With TPSSh, we obtain for cubic F6MgRb2Zn (#225) (using the Rb2MgCdF6 cell parameters) a calculated energy band gap of 6.58 eV.
Calculations on monoclinic H3Nb2Se6Ta (#9) with r²SCAN+D3(BJ) yield a total energy minus that of the Cm configuration in which 67% of pairs are unlike of 0.000 meV/atom.
Calculations on monoclinic Ga2O7Si2 (#12) (-3.6% axial strain in the [001] direction) with RS-DDH yield a calculated energy band gap of 6.74 eV.
With PBEsol, we obtain for triclinic Cd4Hf3O12Sn (#2) (-3% axial strain in the [001] direction) an average volume per atom of 12.1 A^3/atom.
Calculations on SnZnS2 (P-3m1) with WC yield a calculated energy band gap of 0.00 eV.
With B3PW91, we obtain for tetragonal As3In5P2 (#119) a calculated direct gap Eg,dir of 0.807 eV. In the lab, As3In5P2 (alloy, F-43m) shows a band gap of 0.79 eV (film, 77 K, photoluminescence).
With PBEsol, we obtain for tetragonal Ir2Mo5Ni (#115) an average volume per atom of 14.6 A^3/atom.
Calculations on triclinic C34H30N4S2 (#2) (at 2 GPa) with rVV10 yield an average volume per atom of 8.5 A^3/atom. As measured, C34H30N4S2 (P-1) at ambient pressure has a volume of 10.35 Å³/atom (293 K, diffraction).
With SCAN0, we obtain for orthorhombic As2CsMg3PZn (#25) (-1.5% biaxial (010) strain at constant perpendicular cell length) a strong-absorption onset (α = 10 μm⁻¹) of 3.754 eV, a 589 nm reflectivity of 21.02 %, a real part of the complex refractive index at 589 nm of 2.693, an extinction coefficient at 589 nm of 0.000, a real part of the complex refractive index at 193 nm of 2.029 and an extinction coefficient at 193 nm of 2.510.
Calculations on Ag10AlCd (C2/m) (-1.5% biaxial strain in the (010) plane) with r2SCAN yield a longest Cd bond length in the first coordination shell of 3.005 Å and a strain perpendicular to the (010) plane of 1.640 %.
With rVV10, we obtain for monoclinic acetonitrile (#14) a CBM effective mass of 2.15 mₑ.
Calculations on trigonal Ba3Nb2O9Ti (#164) (at 20 GPa) with vdW-DF-cx yield a mean density of states in a window of roughly ±0.4 eV centred on EF of 0.203 states/eV per atom.
Calculations on LaIrCu (Imma) with PET-MAD-S 1.6 (machine-learned potential) (remark: without LO-TO splitting) yield a highest-frequency Γ mode without LO–TO splitting of 214 cm^-1.
With LDA, we obtain for hexagonal Co4InNi (#187) a mean density of states in a window of roughly ±0.2 eV centred on EF of 0.958 states/eV per atom, a spin polarization near the Fermi level of -58.62 %, a Voigt–Reuss–Hill shear modulus of 80.71 GPa, an E_Hill of 212.8 GPa, a single-crystal elastic constant C11 of 292.8 GPa and a single-crystal elastic constant C12 of 160.2 GPa.
Calculations on orthorhombic Fe5NiPt4 (#47) ((001) biaxial strain, ε = +3.6%) with v2-sregTM yield a mean density of states in a window of roughly ±0.2 eV centred on EF of 0.664 states/eV per atom, a spin polarization near the Fermi level of -43.93 % and a largest atomic spin magnetic moment of 3.006 Bohr magnetons.
Calculations on FePdPt2Ni4 (P-4m2) (at 6 GPa) with r2SCAN yield a mean density of states in a window of roughly ±0.4 eV centred on EF of 0.818 states/eV per atom, a spin polarization near the Fermi level of -64.34 % and a largest atomic spin magnetic moment of 3.188 Bohr magnetons.
With PET-OMat-S (machine-learned potential), we obtain for monoclinic Fe2O7V2 (#15) an average volume per atom of 14.5 A^3/atom.
Calculations on cubic Co2GeV (#225) with PBEsol yield a lattice parameter a of 5.692 Å, a density ρ of 8.696 g/cm3 and a mean nearest-neighbour distance of 2.465 Å.
Calculations on trigonal Cd3Hg3S2Se4 (#156) with SevenNet-0 (machine-learned potential) yield a single-crystal elastic constant C44 of 10.42 GPa, a ν_VRH of 0.377, a longitudinal wave speed cL in a polycrystal of 3.108 km/s, an aggregate shear-wave velocity VS of 1.382 km/s and a θD from the mean sound velocity of 150.9 K.
With PBEsol, we obtain for tetragonal CoTi2 (#139) (-1.2% axial strain in the [110] direction) an average volume per atom of 13.7 A^3/atom. Measurements on unstrained CoTi2 (Fd-3m) find a volume of 12.70 Å³/atom (diffraction).
Calculations on stannite Ag2ZnSiSe4 (I-42m) with r2SCAN yield a density ρ of 5.375 g/cm3, a mean nearest-neighbour distance of 2.407 Å, a lattice parameter a of 5.560 Å, a c-axis length of 12.49 Å and an average Zn-site bond length (4 nearest neighbors) of 2.491 Å.
With r2SCAN, we obtain for Ca2FeIr4Ge3 (P-4m2) a net spin moment of 0.36 μB per atom.
Calculations on orthorhombic Al5Ir6Li (#65) with r2SCAN yield a density ρ of 13.61 g/cm3, a mean nearest-neighbour distance of 2.559 Å, a lattice parameter a of 4.203 Å, a b of 12.61 Å, a c-axis length of 5.968 Å and an average Li-site bond length (8 nearest neighbors) of 2.583 Å.
With PBEsol+DMFT, we obtain for β-PtTi a largest paramagnetic-state d-shell local moment at long times of 0.256 Bohr magnetons, a largest unscreened (instantaneous) d-shell local moment of 1.609 Bohr magnetons and an effective mass enhancement of 1.200.
With PBEsol, we obtain for tetragonal Ag2LaSn2 (#139) an average volume per atom of 23.8 A^3/atom.
Calculations on hexagonal GeSi (#187) ((10-10) biaxial strain, ε = +1.5%) with PET-MAD-S 1.6 (machine-learned potential) yield a lowest optical phonon frequency at Γ (imaginary shown as negative) of 66.18 cm^-1.
Calculations on trigonal Au3C6KN6Ni (#149) with r²SCAN+rVV10 yield a largest atomic spin magnetic moment of 1.674 Bohr magnetons.
Calculations on triclinic C18H16N2O4 (#2) with PET-OMat-S+D3(BJ) (machine-learned potential) (remark: without LO-TO splitting) yield a highest-frequency Γ mode without LO–TO splitting of 3147 cm^-1.
With HSE06+D3(BJ), we obtain for PbH3BrClF (Pnma) (on the lattice of SnH3BrClF) a calculated direct gap Eg,dir of 4.034 eV and a harmonic average of the effective mass of holes over crystal directions of 2.570 mₑ.
Calculations on CsKZn2P2 (P-3m1) (on the lattice of CsKZn2As2) with PBEsol yield a mean nearest-neighbour distance of 2.836 Å and an average P-site bond length (3 nearest neighbors) of 2.433 Å.
With HSE06, we obtain for orthorhombic Nb3Pd4Si4 (#71) an average volume per atom of 15.1 A^3/atom.
Calculations on monoclinic Co2CuNi (#11) with PET-OMat-S (machine-learned potential) yield an average volume per atom of 11.1 A^3/atom.